Measurements on YS (Fm-3m) find a volume of 20.65 Å³/atom (diffraction). TPSS predicts that rock salt YS has a volume per atom of 21.0 Å³ per atom. PET-OMAD-S (machine-learned potential) gives orthorhombic Zr<sub>2</sub>Nb<sub>3</sub>CN<sub>4</sub> (space group Immm, no. 71) a volume per atom of 11.2 Å³ per atom. PBEsol predicts that orthorhombic zirconium manganese silicide ZrMnSi (space group Pnma, no. 62) (ferromagnetic configuration) has an a-axis length of 6.533 angstrom, a unit-cell edge length b of 3.648 angstrom, a unit cell dimension c of 7.550 angstrom, a mass density of 6.432 g/cc and an avg. NN distance r<sub>NN</sub> of 2.479 angstrom. PBEsol predicts that GaSc3N4 (space group Imma) (remark: doubtful: it includes the strain energy of another functional's geometry) has a ΔE relative to the P4/mmm configuration of 0.818 meV/atom. PBE predicts that rhombohedral Ge<sub>3</sub>Si<sub>3</sub>N<sub>8</sub> (space group R3, no. 146) ((10-10)-plane biaxial strain: +1.2%) has a mean in-plane stress (negative in compression) of 5.136 GPa. Measurements on unstrained ZnTe (sphalerite, F-43m) find a band gap of 2.2 eV. PBE0@PBE predicts that the zinc telluride ZnTe (+3% axial strain along [110] at fixed cross-section) has a calculated smallest direct gap of 2.423 eV. r²SCAN predicts that tetragonal CsO<sub>2</sub> ((001)-plane biaxial strain: -1%) has a density of electronic states g(E) within roughly 0.2 eV on either side of the Fermi level of 2.285 states/eV per atom, an average Fermi velocity of 0.952 10⁵ m/s, an energy relative to the unstrained structure of 0.896 meV/atom and a mean in-plane stress (negative in compression) of -0.624 GPa. PBEsol predicts that orthorhombic titanium tantalum oxide TiTaO<sub>4</sub> (space group Cmc2<sub>1</sub>, no. 36) (under 5 GPa) has an a-axis length of 3.505 angstrom, a unit-cell edge length b of 15.96 angstrom, a unit cell dimension c of 4.828 angstrom, a mass density of 7.200 g/cc and an avg. NN distance r<sub>NN</sub> of 1.942 angstrom. vdW-DF2 gives half-Heusler YPdBi a formation enthalpy of -0.87 eV per atom. r²SCAN predicts that In4Te (space group P-421c) has a density of electronic states g(E) within roughly 0.2 eV on either side of the Fermi level of 0.483 states/eV per atom. LDA gives tetragonal intermetallic MnNi<sub>3</sub>Al<sub>2</sub> (space group P4/mmm, no. 123) a density of electronic states g(E) within roughly 0.2 eV on either side of the Fermi level of 0.585 states/eV per atom, a spin polarisation in the vicinity of the Fermi level of -19.93 % and a maximum spin magnetic moment on a single atom of 3.208 Bohr magnetons. PBEsol predicts that HfNiSi2 (space group Pmn21) (+1.5% biaxial strain in the (001) plane) has a density of electronic states g(E) within roughly 0.2 eV on either side of the Fermi level of 0.296 states/eV per atom, an energy relative to the unstrained structure of 5.863 meV/atom and a mean in-plane stress (negative in compression) of 4.478 GPa.